First-principles data

Q: What does r²SCAN+rVV10 give for C2H12Cl4N4O2OsS2 [P-4]?
A: The single-crystal elastic constant C16 is -0.7 GPa.

Q: What does r2SCAN give for TmMn2 [P63/mmc]?
A: The ε_2 at 0.5 eV excluding the intraband (Drude) term is 48, the ε_2 at 0.75 eV excluding the intraband (Drude) term is 39, the ε_2 at 1 eV excluding the intraband (Drude) term is 34, the ε_2 at 1.25 eV excluding the intraband (Drude) term is 31, the ε_2 at 1.5 eV excluding the intraband (Drude) term is 25 and the ε_2 at 2 eV excluding the intraband (Drude) term is 17.

Q: What does r2SCAN give for CoSnSb [F-43m]?
A: The mean atoms-in-molecules (AIM) basin volume for Co is 14.2 Å³, the mean atoms-in-molecules (AIM) basin volume for Sn is 20.8 Å³ and the mean atoms-in-molecules (AIM) basin volume for Sb is 24.1 Å³.

Q: What does r2SCAN give for NiAs-type CrSb [P63/mmc] (remark: metallic, and in good metals electrons carry most of the heat)?
A: The carrier thermal conductivity LσT at 300 K calculated with PBEsol is 21 W m⁻¹ K⁻¹, the bulk/shear modulus ratio is 1.56, the longitudinal speed of sound is 4.53 km/s, the transverse speed of sound is 2.67 km/s, the average sound velocity is 2.95 km/s, the Θ_D is 319 K and the κ_L,min is 0.72 W m⁻¹ K⁻¹.
In experiments on it, the Debye temperature is 318 K (single crystal, calorimetric, T^3 term of low-temperature specific heat).

Task: estimate the r²SCAN+U result for GeMoO4 [I41md].
Answer: Curie point 133 K, mean-field critical temperature 234 K, Curie–Weiss temperature 234 K, spin-wave bandwidth 122 meV, spin wave stiffness D 52 meV Å² and exchange stiffness A 0.66 pJ/m

Task: estimate the HSE06 result for KCdCrCl6 [P-31c].
Answer: computed band gap E_g 4.23 eV

Q: What does r2SCAN give for potassium octahydridotriborate (KB3H8) [P21/m]?
A: The closest B–H contact distance is 1.20 Å and the closest K–H contact distance is 2.76 Å.

Q: What does r2SCAN give for La6C2O2N [C2/m]?
A: The number of electrons in occupied 5d states per La atom is 1.7, the occupied La 5d band centre relative to E_F is -2.25 eV, the number of electrons in occupied 4f states per La atom is 0.2, the occupied La 4f band centre relative to E_F is -2.26 eV, the number of electrons in occupied 2p states per C atom is 3.1 and the occupied C 2p band centre relative to E_F is -1.52 eV.